First-principles data

- RbMg<sub>4</sub>Sb<sub>3</sub> (P4/mmm), +1% uniaxial strain along [001]: HSE06 calculated minimum vertical band gap 1.699 eV, harmonic average of the effective mass of holes over crystal directions 0.543 mₑ, energy relative to the unstrained structure 0.295 meV per atom, stress along the uniaxial loading direction (positive for tension) 0.298 GPa
- WMoS<sub>3</sub>Se, free-standing 2D crystal, +2% uniaxial strain in its plane, at right angles to a shortest lattice vector: r2SCAN average electron effective mass 0.37 mₑ
- Cu<sub>2</sub>MgCl<sub>4</sub> (Aem2), at 2 GPa: GFN1-xTB (tight binding) cell volume per atom 21 Å^3/atom
- Ta<sub>4</sub>Ni (I4/m): BEEF-vdW cell volume per atom 17 Å^3/atom
- ScTa2Ga4 (I4/mmm), +1.5% biaxial strain in the (001) plane: PBEsol cell volume per atom 17 Å^3/atom
- GaB2As3 (Imm2): RPA@r2SCAN formation energy from the elements -0.1 eV atom⁻¹
- neon (Ne) (Im-3m): G0W0+BSE E<sub>b</sub> (lowest direct exciton) 3.996 eV, E<sub>X</sub> (lowest bright state) 15.62 eV, RI at 589 nm (incl. excitons) 1.127 [expt.: Ne (solid, Fm-3m): exciton binding energy = 4.1 eV (single crystal, n=1 Frenkel exciton)]
- Tl<sub>2</sub>TiFCl<sub>4</sub> (P4/mmm): PBEsol+DMFT highest long-lived on-site d-electron moment in the paramagnetic (PM) phase 0.985 μB, largest instantaneous d-electron local moment 1.323 μB
- Sn<sub>7</sub>STe<sub>6</sub> (C2/m): N12-SX calculated band gap 0.2 eV
- LaAgZn<sub>2</sub> (Fm-3m), on the lattice of ZrAgZn2: r2SCAN mean nearest-neighbour (NN) spacing 2.784 Å, avg. NN distance at the La site (8 neighbors) 2.784 Å
- Fe<sub>4</sub>Ir<sub>8</sub>In<sub>3</sub>Ga (Pm-3m), on the lattice of Fe4Co8In3Ga: r2SCAN magnetic moment per atom 1.1 μ_B/atom
- Y<sub>3</sub>Sc<sub>3</sub>Zn<sub>2</sub>N<sub>2</sub> (R-3m): HSE06 cell volume per atom 19 Å^3/atom
- Ag<sub>2</sub>Zn<sub>2</sub>AlGaSe<sub>6</sub> (P1), -4.5% uniaxial strain along [010], other dimensions held: HISS calculated band gap 1.8 eV
- BaNbP2O8 (P-3m1): PBEsol+DMFT calculated band gap 0.3 eV
- Sr<sub>2</sub>SeI<sub>2</sub> (P-3m1): HSE06+BSE median optical excitation energy 6.018 eV
- monoclinic lanthanum orthoniobate, +0.75% shear strain between [100] and [010]: r2SCAN+D3(BJ)-ATM+SOC calculated band gap 4.4 eV [expt.: unstrained LaNbO4 (monoclinic fergusonite, C2/c): band gap = 4.35 eV (powder, UV-vis diffuse reflectance)]